Simulation summary

BeSiS$_3$ in P4$_2$/mnm was studied in G0W0@r2SCAN, where its least direct gap by G0W0 from r2SCAN equals 4.83 eV and its excess of the least direct gap over the band gap by G0W0 from r2SCAN equals 0.45 eV.
Within G0W0@r2SCAN, PtNa$_2$H$_4$ in I4/mmm is found to have a least direct gap by G0W0 from r2SCAN of 4.48 eV and an excess of the least direct gap over the band gap by G0W0 from r2SCAN of 0.02 eV.
Within G0W0@r2SCAN, Ga$_2$ZnGeAs$_4$ in I$\bar{4}$2m (start: r²SCAN) is found to have a least direct gap by G0W0 from r2SCAN of 1.20 eV and an excess of the least direct gap over the band gap by G0W0 from r2SCAN of 0.00 eV.
C-type Sc$_2$O$_3$ (start: r²SCAN) was studied in G0W0@r2SCAN, where its least direct gap by G0W0 from r2SCAN equals 6.54 eV and its excess of the least direct gap over the band gap by G0W0 from r2SCAN equals 0.00 eV. Measurements on it find a band gap of 6.3 eV.
Within G0W0@r2SCAN, SnCs$_2$O$_3$ in Cmcm is found to have a least direct gap by G0W0 from r2SCAN of 4.95 eV and an excess of the least direct gap over the band gap by G0W0 from r2SCAN of 0.00 eV.
Bi(IO3)(SO4) in P21/c (start: r²SCAN) was studied in G0W0@r2SCAN, where its least direct gap by G0W0 from r2SCAN equals 5.29 eV and its excess of the least direct gap over the band gap by G0W0 from r2SCAN equals 0.03 eV.
Be2GeSiN4 in P-4m2 (start: r²SCAN) was studied in G0W0@r2SCAN, where its least direct gap by G0W0 from r2SCAN equals 5.35 eV and its excess of the least direct gap over the band gap by G0W0 from r2SCAN equals 0.00 eV.
trigonal RbNa$_2$CoV$_2$O$_8$ in #164 (start: r²SCAN) was studied in G0W0@r2SCAN, where its least direct gap by G0W0 from r2SCAN equals 3.04 eV and its excess of the least direct gap over the band gap by G0W0 from r2SCAN equals 0.06 eV.